According to HSE06 hybrid DFT, an ultrathin sheet of TiVSe2Te2 has a calculated electronic band gap of 0.0 eV.
According to r2SCAN meta-GGA, Ba2CoSi2O7 (P-42_1m) (no spin) has a calculated electronic band gap of 0.0 eV.
According to HSE03, MgCd4O5 (Cm) (-1% uniaxial strain along [010]) has a calculated electronic band gap of 1.3 eV.
According to RPBE, ordered Zr0.25Ti0.75Si (Cmc2_1) has a calculated electronic band gap of 0.0 eV.
At the HSE03 level, a sheet of GaSbSeTe2 shows a calculated electronic band gap of 0.4 eV.
According to DFT (PBEsol), ordered BaZr0.5Hf0.5O3 (Fm-3m) has a calculated electronic band gap of 3.4 eV.
According to DFT-LDA, ScAlN2 (R-3m) has a calculated electronic band gap of 0.7 eV.
According to GW (G0W0 from PBE), h-boron nitride (P6_3/mmc) (at 1 GPa) has a calculated electronic band gap of 4.9 eV. Experimentally, BN (hexagonal, P63/mmc) at ambient pressure has a band gap of 6.4 eV (approximate).
At the PBE0@PBE level, HfSnO4 (Cmmm) (on the lattice of HfGeO4) shows a calculated electronic band gap of 6.1 eV.
At the WC level, B2 ZrRu shows a calculated electronic band gap of 0.0 eV.
According to DFT (PBEsol), sodium selenate (Fddd) (on the lattice of Na2SO4) has a calculated electronic band gap of 3.5 eV.
At the SCAN level, SrAgNiAs2 (I-4m2) shows a calculated electronic band gap of 0.0 eV.
At the DFT (PBEsol) level, ordered PbHf0.5Ti0.5O3 (Imm2) shows a calculated electronic band gap of 2.3 eV.
At the DFT (PBE) level, hafnium trisulfide (P2_1/m) (-2% uniaxial strain along [001]) shows a calculated electronic band gap of 1.1 eV. In the lab, unstrained HfS3 (P21/m) shows a band gap of 1.95 eV.
According to HSE06@PBE, Zn2HfSnO6 (R3) has a calculated electronic band gap of 4.6 eV.
At the HSE06 hybrid DFT level, 2H-gallium phosphide shows a calculated electronic band gap of 2.0 eV. In experiments on GaP (P63mc), the band gap is 2.19 eV (nanostructure, film, 10 K, photoluminescence excitation).
At the HSE06@PBE level, ordered W0.75Mo0.25Se1.25Te0.75 (P3m1) (+4.5% shear strain between [11-20] and [0001]) shows a calculated electronic band gap of 1.1 eV.
At the r2SCAN meta-GGA level, ordered Mn2Ga0.5Al0.5B2 (C2/m) shows a calculated electronic band gap of 0.0 eV.
According to GW (G0W0 from PBE), NaSnN (P6_3mc) (-1% uniaxial strain along [0001]) has a calculated electronic band gap of 1.6 eV.
According to optB88-vdW, HfZrTiGeO8 (I-4) (-1.5% uniaxial strain along [001]) has a calculated electronic band gap of 3.1 eV.
According to rev-vdW-DF2, C11b CuZr2 has a calculated electronic band gap of 0.0 eV. In experiments on CuZr2 (I4/mmm), the band gap is 0 eV (a metal, no gap).
According to DFT (PBE), MnFeGe2 (P6/mmm) (+0.5% biaxial strain in the (0001) plane) has a calculated electronic band gap of 0.0 eV.
At the optB88-vdW level, ordered Cd0.5Hg0.5S0.75Te0.25 (P3m1) shows a calculated electronic band gap of 0.0 eV.
According to DFT-LDA, β-GaAlO3 (+4.5% shear strain between [001] and [010]) has a calculated electronic band gap of 3.4 eV. In experiments on GaAlO3 (alloy, R-3c), the band gap is 6.45 eV (film, XPS energy-loss onset).